## La2Ti2O7 (Cmc21), -2.25% biaxial strain in the (001) plane
PBE results
volume: 12.9 Å³ per atom
measured: unstrained La2Ti2O7 (P21): volume 12.65 Å³/atom (diffraction)

## Sc3InAl2N6 (Cm), -0.75% biaxial strain in the (001) plane
HSEsol results
calculated band gap: 2.26 eV